{"compound": "Ca4PS2Cl", "space_group": "I4/mmm", "method": "OFR2", "remark": "doubtful", "CBM effective mass [m_0]": 0.42}
{"compound": "Ag₃P₁₁", "space_group": "Cm", "system": "-2% biaxial strain in the (100) plane", "method": "r²SCANh", "theoretical lowest direct band-gap energy E_dir [eV]": 1.825, "median of the energy distribution of optical transitions [eV]": 4.788}
{"compound": "ilmenite-type GeO₃Zn", "system": "+4.5% shear strain between [1-100] and [0001]", "method": "TASK", "theoretical lowest direct band-gap energy E_dir [eV]": 4.276}
{"compound": "DySH", "space_group": "P-6m2", "method": "PBEsol+SOC", "DOS near E_F (about ±0.2 eV) [states/eV per atom]": 2.397, "largest on-site spin moment [μ_B]": 4.746, "magnitude of the largest atomic orbital magnetic moment [μ_B]": 2.938}
{"compound": "AgAuCs₂P₂Rb₂", "space_group": "C2", "system": "+1.2% shear strain between [010] and [100]", "method": "PBEsol", "CBM effective mass [m_0]": 0.43}
{"compound": "GeSiY", "space_group": "P-6m2", "system": "P-6m2 order with 100% unlike pairs", "method": "HSE06", "DOS near E_F (about ±0.4 eV) [states/eV per atom]": 0.464}
{"compound": "triclinic CaGe₂O₅", "system": "at 6 GPa", "observed": "CaGe2O5 (P-1): c = 6.862 Å (powder X-ray diffraction, on the paper's own axes); CaGe2O5 (phase not stated) at ambient pressure: density 4.86 g/cm³", "method": "HSE06", "a [angstrom]": 5.330, "length of lattice vector b [angstrom]": 5.495, "length of lattice vector c [angstrom]": 6.792, "ρ [g/cm3]": 5.037, "average nearest-neighbor distance [angstrom]": 1.820, "maximum distance from Ge to its first-shell neighbors [angstrom]": 1.953}
{"compound": "Al₂CO", "space_group": "R-3m", "method": "MACE-MPA-0 (machine-learned potential)", "elastic stiffness c44 [GPa]": 70.53, "VRH Poisson's ratio": 0.303, "longitudinal sound speed in the polycrystalline material [km/s]": 9.427, "polycrystalline shear wave velocity [km/s]": 5.014, "θ_D from the mean sound velocity [K]": 766.0}